DFT results

We ran optB86b-vdW on SiP4S4 (P-4) and found that its net spin moment is 0.00 μB/atom.

We ran r²SCAN on CaC6 (P6/mmm) and found that its net spin moment is 0.00 μB/atom.

We ran r²SCAN on Ra3Ir4Ge4 (I-43m) and found that its net spin moment is 0.00 μB/atom.

We ran r²SCAN on ScMgAu3 (I4mm) and found that its net spin moment is 0.00 μB/atom.

We ran r2SCAN+rVV10 on Li2CeF6 (P-31m) and found that its net spin moment is 0.00 μB/atom.

As measured, Fe3RhN (Pm-3m) has a saturation moment per atom of 1.66 μB (powder, saturation magnetisation). When antiperovskite Fe3RhN is calculated with r²SCAN, the net spin moment is 1.92 μB/atom.

We ran r²SCAN on CaPdAu (Pnma) and found that its net spin moment is 0.00 μB/atom.

We ran r²SCAN on Ni3Be2Si2 (R-3m) and found that its net spin moment is 0.00 μB/atom.

We ran r²SCAN on PbZn4Te5 (P3m1) and found that its net spin moment is 0.00 μB/atom.

We ran r²SCAN on Mo3Zn2C (P4132) and found that its net spin moment is 0.00 μB/atom.

We ran r2SCAN+rVV10 on CdSn5Te6 (R3m) and found that its net spin moment is 0.00 μB/atom.

When Tl2HgSnSe4 (I-42m) is calculated with r2SCAN+rVV10, the net spin moment is 0.00 μB/atom.

When ThFe2SiC (Cmcm) is calculated with r²SCAN, the net spin moment is 0.00 μB/atom.

When RbBiSF2 (C2/m) is calculated with r2SCAN+rVV10, the net spin moment is 0.00 μB/atom.

We ran r²SCAN on Rb2Pd3S4 (Fmmm) and found that its net spin moment is 0.00 μB/atom.

When WMo2Se4S2 (P3m1) is calculated with r2SCAN+D4, the net spin moment is 0.00 μB/atom.

When PtInAl (R-3m) is calculated with r²SCAN, the net spin moment is 0.00 μB/atom.

We ran r2SCAN+rVV10 on RbClF2 (I4/mcm) and found that its net spin moment is 0.00 μB/atom.

We ran r²SCAN on ScPt2Al (P63/mmc) and found that its net spin moment is 0.00 μB/atom.

When Ge2O3S (C2) is calculated with r²SCAN, the net spin moment is 0.00 μB/atom.

We ran r²SCAN on Zr2MoO4(PO4)2 (Pbcn) and found that its net spin moment is 0.00 μB/atom.

We ran r²SCAN on CaHf2S4 (P2/m) and found that its net spin moment is 0.00 μB/atom.

We ran GGA-PBE on Mg2Zn3Se5 (R3m) and found that its net spin moment is 0.00 μB/atom.

We ran r2SCAN+rVV10 on La2In2Br (P63/mmc) and found that its net spin moment is 0.00 μB/atom.

When MoO2F2 (Fmm2) is calculated with r2SCAN+rVV10, the net spin moment is 0.00 μB/atom.

When LiCu4Al (F-43m) is calculated with GGA-PBEsol, the net spin moment is 0.00 μB/atom.

We ran r²SCAN on AlB2C (R-3m) and found that its net spin moment is 0.00 μB/atom.

We ran r²SCAN on Tl3NbO4 (Ama2) and found that its net spin moment is 0.00 μB/atom.

We ran r²SCAN on Mn2ThSe4 (I422) and found that its net spin moment is 0.00 μB/atom.

When Ti2PH2 (P-3m1) is calculated with r²SCAN, the net spin moment is 0.00 μB/atom.

When LiNi2Sn3 (P-6m2) is calculated with r²SCAN, the net spin moment is 0.00 μB/atom.

When Ca3N (R-3) is calculated with r²SCAN (remark: the magnetic order is undecided), the net spin moment is 0.07 μB/atom.